Formula  Symmetry  Case  expt.  Theory  Remark  Result
CdI2-type MgBr2  -  -  -  PBE+D3(BJ)  -  volume 26.3 A^3/atom
ordered HfSe1.5S0.5  P-3m1, #164  -  -  SevenNet-l3i5+D3(BJ) (machine-learned potential)  -  Hill-averaged shear modulus G_H 22.30 GPa; E_VRH 55.86 GPa; stiffness matrix element C11 106.2 GPa; stiffness matrix element C12 30.06 GPa; stiffness matrix element C13 13.55 GPa; stiffness matrix element C33 45.75 GPa
GaAl4P5  R3m  (11-20) surface, 5.8 Å film  -  DFT-PBE  -  electron affinity 5.10 eV
Cd4ZnSeS4  Cm, #8  -  -  Stillinger-Weber (force field)  -  incompressibility 62 GPa
Al4P3As  Cm  (010) surface, 7.9 Å film  -  DFT-r2SCAN  -  IP 5.93 eV
ferrite (Fe)  -  (0 0 1) face, 4.3 Å slab  work function = 4.67 eV ((001) face)  DFT-r2SCAN  -  WF 3.71 eV
TiAl  P-6m2, #187  neutral V_Al defect, 36-atom supercell, Ti-rich conditions  -  WC  doubtful: it includes the strain energy of another functional's geometry  formation energy 2.07 eV
ordered W0.5Mo0.5Si2  C2/m, #12  (1 1 0) face, 8.9 Å slab  -  AM05  doubtful: it includes the strain energy of another functional's geometry  surface energy 2.61 J m⁻²
hexagonal CdTe  -  (11-20) face, 11.7 Å slab  CdTe (zinc blende, F-43m): electron affinity = 4.28 eV (300 K)  PBE0@PBE  -  electron affinity 3.48 eV
BaCd2P2  P-3m1, #164  -  band gap = 1.51 eV (extrapolated with Varshni's formula, for 0 K, by photoluminescence)  PBE0@PBE  -  computed electronic band gap 2.02 eV
demicheleite-(Cl) (BiSCl)  -  neutral V_S defect, 24-site supercell  undoped BiSCl (Pnma): band gap = 1.89 eV (experimental value quoted from Springer Materials)  PBE0  -  computed largest E_g near the Fermi energy 2.873 eV; computed HOMO-LUMO energy gap ΔE_HL 2.873 eV
CoAgAs2  P-3m1, #164  -  -  DFT-PBE  -  incompressibility 96 GPa